Simulation summary

As2Te3 (arsenic telluride), freestanding sheet by PBEsol => cell length a 3.977 Å, b 10.01 Å, thickness between the outermost atoms 5.955 Å
Mg2SnGeO6 (R3), Al substituting for Ge, 1 in 4 by PBE => cell length a 5.174 Å, unit-cell parameter c 14.02 Å, avg. dopant–NN distance (6 neighbors) 1.951 Å, change in average atomic volume -0.221 %
ordered TaAs0.5P0.5 (Imm2), point defect Nb_{Ta} (next to 2 As and 4 P), x_Nb = 25% by PBEsol => cell length a 3.358 Å, b 3.386 Å, unit-cell parameter c 11.46 Å, avg. dopant–NN distance (6 neighbors) 2.563 Å, change in average atomic volume 0.143 %
Sr2NCl (R-3m), O substituting for N, 14.3% O by PBE => cell length a 3.905 Å, unit-cell parameter c 21.18 Å, avg. dopant–NN distance (6 neighbors) 2.662 Å, change in average atomic volume -1.188 %
TiSi (titanium monosilicide) (Cmmm), point defect Zr_{Ti}, 1/16 substitution by PBEsol => cell length a 3.631 Å, b 4.165 Å, unit-cell parameter c 3.794 Å, avg. dopant–NN distance (12 neighbors) 2.804 Å, change in average atomic volume 1.616 %
ordered Ga0.5Al0.5As0.5Sb0.5 (Pmm2) by PBE => cell length a 4.230 Å, b 4.238 Å, unit-cell parameter c 5.980 Å
ordered W0.5Mo0.5S1.25Se0.75 (Pm) by PBE+D3(BJ) => cell length a 5.533 Å, b 3.200 Å, unit-cell parameter c 12.44 Å, density 7.216 g/cc, mean nearest-neighbour distance 2.432 Å, conventional unit cell angle β 90.49 degrees
ordered RuGe0.75Si0.25 (R3), point defect Ga_{Si}, 1/4 substitution by r2SCAN => cell length a 6.843 Å, unit-cell parameter c 8.325 Å, avg. dopant–NN distance (4 neighbors) 2.516 Å, change in average atomic volume 0.402 %
rock-salt AgCl (Fm-3m) by r2SCAN => cell length a 5.545 Å, density 5.583 g/cc, mean nearest-neighbour distance 2.773 Å, shortest nearest-neighbor distance 2.773 Å; vs lab value: a = 5.545 Å (rock salt, 293 K), density = 5.556 g/cm³ (chlorargyrite, printed as specific gravity)
HfSnSe3Te (P3m1) by PBE+D3(BJ) => cell length a 3.816 Å, unit-cell parameter c 12.42 Å
Ta5Si3 (pentatantalum trisilicide) (Fmmm) by PBE => cell length a 9.273 Å, b 9.273 Å, unit-cell parameter c 11.94 Å
Pb3ZrTi2O9 (Pm) by PBEsol => cell length a 5.784 Å, b 3.967 Å, unit-cell parameter c 8.937 Å
Y2AlSi2 (C2/m), (001) biaxial strain, ε∥ = +1.5% by PBEsol => cell length a 7.066 Å, b 8.576 Å, unit-cell parameter c 4.109 Å
MoSi2-type FeAl2 (I4/mmm) by PBEsol => cell length a 2.971 Å, unit-cell parameter c 8.476 Å, density 4.875 g/cc, mean nearest-neighbour distance 2.467 Å, shortest nearest-neighbor distance 2.467 Å; vs lab value: a = 3.031, c = 8.496 Å (powder XRD)
Sr6AlGaN6 (P-6), Si substituting for N (next to 1 Ga), 1 in 12 by r2SCAN => cell length a 7.716 Å, unit-cell parameter c 5.428 Å, d_avg (doped site to nearest atom) 2.333 Å, change in average atomic volume 6.152 %
cuprite-type silver oxide by r2SCAN => cell length a 4.754 Å, density 7.164 g/cc, mean nearest-neighbour distance 2.058 Å, shortest nearest-neighbor distance 2.058 Å; vs lab value: a = 4.76 Å, density = 7.1 g/cm³ (293 to 298 K)
ScIn2Al3N6 (P3m1), point defect Zn_{In} (site 1 of 2), 1/6 substitution by PBEsol => cell length a 3.263 Å, unit-cell parameter c 16.27 Å, avg. dopant–NN distance (4 neighbors) 1.979 Å, change in average atomic volume -1.762 %
ordered Cd0.125Mg0.875S0.75Te0.25 (P3m1) by PBEsol => cell length a 4.147 Å, unit-cell parameter c 27.07 Å
Nb2VN3 (P-6m2) by r2SCAN => cell length a 2.893 Å, unit-cell parameter c 16.79 Å
PtCu2Al2 (C2/m) by PBE => cell length a 8.064 Å, b 3.815 Å, unit-cell parameter c 5.870 Å, density 9.123 g/cc, mean nearest-neighbour distance 2.572 Å, conventional unit cell angle β 130.7 degrees
Zn6S5Se (P3m1), point defect Ga_{Zn} (site 4 of 6), 1/18 substitution by PBE => cell length a 3.895 Å, unit-cell parameter c 19.12 Å, avg. dopant–NN distance (4 neighbors) 2.505 Å, change in average atomic volume 1.306 %
Ca3In2As4 (Pnnm) by PBEsol => cell length a 6.517 Å, b 16.04 Å, unit-cell parameter c 4.326 Å; vs lab value: a = 6.595 Å (crystal structure determination, on the paper's own axes)
NbReB4 (P-6m2) by LDA => cell length a 3.000 Å, unit-cell parameter c 14.08 Å
4H-zinc sulfide by PBE => cell length a 3.846 Å, unit-cell parameter c 12.59 Å; vs lab value: a = 3.814, c = 12.46 Å (4H)
ordered Ge0.25Si0.75 (Cm), point defect B_{Si} (site 2 of 9), x_B = 11.1% by PBEsol => cell length a 19.94 Å, b 3.711 Å, unit-cell parameter c 6.642 Å, avg. dopant–NN distance (4 neighbors) 2.099 Å, change in average atomic volume -7.230 %
ordered Mg0.5Zn0.5O (P4/mmm) by PBEsol => cell length a 3.002 Å, unit-cell parameter c 4.237 Å, density 5.292 g/cc, mean nearest-neighbour distance 2.118 Å, shortest nearest-neighbor distance 2.118 Å
ordered Hf0.5Zr0.5Se2 (P-3m1) by PBE+D3(BJ) => cell length a 3.726 Å, unit-cell parameter c 12.10 Å
ordered AlTe0.5Se0.25S0.25 (P3m1), point defect Zn_{Al} (site 2 of 4), 1/16 substitution by PBE+D3(BJ) => cell length a 3.875 Å, unit-cell parameter c 16.07 Å, avg. dopant–NN distance (4 neighbors) 2.500 Å, change in average atomic volume -1.615 %
TaSiC2 (P3m1), point defect As_{C} (next to 3 Si and 1 Ta), x_As = 5.56% by PBEsol => cell length a 3.225 Å, unit-cell parameter c 5.565 Å, avg. dopant–NN distance (4 neighbors) 2.399 Å, change in average atomic volume 2.800 %
Co3InSnS2 (R-3m), Bi substituting for Sn, 1 in 4 by PBE => cell length a 5.338 Å, unit-cell parameter c 13.59 Å, avg. dopant–NN distance (6 neighbors) 2.719 Å, change in average atomic volume 0.947 %
Cu6Zn (C2/m) by PBEsol => cell length a 11.09 Å, b 2.551 Å, unit-cell parameter c 6.242 Å, density 9.052 g/cc, mean nearest-neighbour distance 2.533 Å, conventional unit cell angle β 111.8 degrees
GaAlNAs (R3m) by PBE => cell length a 3.626 Å, unit-cell parameter c 18.07 Å